Task: estimate the PBE+D3(BJ) result for hexagonal AlB3N4 (P-6m2, #187).
Answer: cell volume per atom 10.2 Å³ per atom

Task: estimate the r2SCAN result for rhombohedral HfZr2Nb2N5 (R3m, #160) (-0.8% biaxial strain parallel to (0001)) (remark: doubtful: the k-mesh, or the interpolation on it, may be too coarse).
Answer: minimum first-shell coordination distance d_min of N 2.214 Å and longest N–neighbour distance in the first coordination sphere 2.301 Å

Task: estimate the SCAN result for tetragonal Sn5MgO6 (P4mm, #99).
Answer: effective mass of electrons 0.37 m_0

Task: estimate the PBE+D3(BJ) result for hexagonal MoSeTe (P-6m2, #187).
Answer: calculated band-gap energy 0.59 eV

Task: estimate the PBE+D3(BJ) result for alpha-cristobalite SiO2 (P41212).
Answer: relative total energy (P213 phase taken as zero) -14.57 meV per atom

Task: estimate the PBE result for hcp Ag (P63/mmc) (remark: doubtful: it includes the strain energy of another functional's geometry).
Answer: E − E_fcc -1.11 meV per atom

Q: What does r2SCAN give for orthorhombic HfZr2TiO8 (C222, #21)?
A: The cell volume per atom is 13.5 Å³ per atom.

Q: What does PBE give for cubic HfS2O6 (Pa-3, #205)?
A: The formation enthalpy is -1.92 eV/atom.

Q: What does LDA give for tetragonal Mn3PtN (P-4m2, #115) (under biaxial strain of -3.6% in the (001) plane, other dimensions fixed)?
A: The magnetic moment per atom is 0.00 μ_B/atom.

Q: What does revTPSS give for monoclinic MnC2O6 (P2_1/c, #14) (alternating spin-up and spin-down (001) planes)?
A: The magnetic moment per atom is 0.00 μ_B/atom.

Q: What does WC give for trigonal cesium antimony bromide (P-3m1, #164)?
A: The min. optical phonon freq. at Γ (imag. as negative) is 18.27 1/cm.

Q: What does PBE+D3(BJ) give for orthorhombic carbon dioxide (Ima2, #46) (+1% biaxial strain parallel to (010))?
A: The calculated band-gap energy is 6.80 eV.

Task: estimate the PBEsol result for C15 CaAl2 (Fd-3m, #227) (pressurized to 0.5 GPa).
Answer: min. optical phonon freq. at Γ (imag. as negative) 185.2 1/cm

Q: What does MACE-MPA-0 (machine-learned potential) give for monoclinic LuAlS3 (C2/m, #12)?
A: The cell volume per atom is 21.0 Å³ per atom.

Q: What does PBE give for monoclinic RuCo4Cu (C2/m, #12) (uniaxial [100] strain of +2.4%, laterally clamped)?
A: The mean nearest-neighbor separation is 2.503 Å, the minimum first-shell coordination distance d_min of Ru is 2.552 Å and the longest Ru–neighbour distance in the first coordination sphere is 2.591 Å.

Q: What does PET-MAD-S 1.6 (machine-learned potential) give for AlB2-type YB2 (P6/mmm) (-1% biaxial strain in the (0001) plane) (remark: without LO-TO splitting)?
A: The highest Γ-point phonon frequency is 600 1/cm.

Task: estimate the PBE result for rhombohedral YInAl2O6 (R32, #155).
Answer: hole effective mass m_h* harmonically averaged over directions 0.741 m_0

Q: What does PBE give for monoclinic GST (Cm, #8)?
A: The cell volume per atom is 32.2 Å³ per atom.

Task: estimate the PET-OMAD-S (machine-learned potential) result for a sheet of GaS (remark: without LO-TO splitting).
Answer: highest Γ-point phonon frequency 354 1/cm

Q: What does PBEsol give for trigonal CoTiPSb (P3m1, #156) (pressurized to 2 GPa)?
A: The cell length a is 3.487 Å, the unit cell dimension c is 5.929 Å, the ρ is 6.902 g/cm³, the mean nearest-neighbor separation is 2.380 Å and the average Co-site bond length (7 nearest neighbors) is 2.397 Å.

Task: estimate the LDA result for monoclinic ScIn4Al3N8 (Pm, #6).
Answer: calculated band-gap energy 1.06 eV

Q: What does LDA (VWN) give for TiSnTaS6 (P3m1)?
A: The DOS within ~0.2 eV of E_F is 0.288 states/eV per atom.

Q: What does PBE+D3(BJ) give for trigonal TiSnSe4 (P3m1, #156) (+0.75% axial strain in the [0001] direction) (remark: without LO-TO splitting)?
A: The highest Γ-point phonon frequency is 271 1/cm.

Task: estimate the HSE06@PBE result for hexagonal NaBaBi (P-62m, #189) (+1.5% biaxial strain parallel to (0001)).
Answer: calculated direct band gap 0.816 eV

Q: What does PBE give for tetragonal YScN2 (P4/mmm, #123)?
A: The cell volume per atom is 13.2 Å³ per atom.

Q: What does LAK give for rhombohedral TiHfCN (R3m, #160) (remark: doubtful: it includes the strain energy of another functional's geometry)?
A: The formation enthalpy is -1.43 eV/atom.

Q: What does PBEsol give for monoclinic Cu2ScAlO4 (P2/m, #10)?
A: The cell volume per atom is 11.3 Å³ per atom.

Q: What does PBEsol give for Zr4AlN3 (P63/mmc) (at 2.5 GPa)?
A: The DOS within ~0.4 eV of E_F is 0.251 states/eV per atom.

Task: estimate the SevenNet-0 (machine-learned potential) result for rhombohedral nickel orthotellurate (R3, #146) (-1% biaxial strain parallel to (0001)).
Answer: cell volume per atom 10.6 Å³ per atom
Experiment gives unstrained Ni3TeO6 (R3) a volume of 10.34 Å³/atom (diffraction).

Q: What does PBE+D3(BJ) give for orthorhombic Sn2WMoS8 (Pmm2, #25) (uniaxial [100] strain of +3%, laterally clamped) (remark: doubtful: a control may not isolate what it is meant to, or may not be quite as described)?
A: The DOS within ~0.4 eV of E_F is 0.309 states/eV per atom, the energy difference ΔE with respect to the unstrained lattice is 6.367 meV per atom and the applied uniaxial stress (σ > 0 for tension) is 3.562 GPa.

Task: estimate the PBEsol result for cubic TaMo3C4 (Pm-3m, #221) (remark: without LO-TO splitting).
Answer: highest Γ-point phonon frequency 628 1/cm

Task: estimate the r²SCAN+D3(BJ) result for WMoSe4 (Pmma) (+1% biaxial strain in the (001) plane).
Answer: cell volume per atom 20.9 Å³ per atom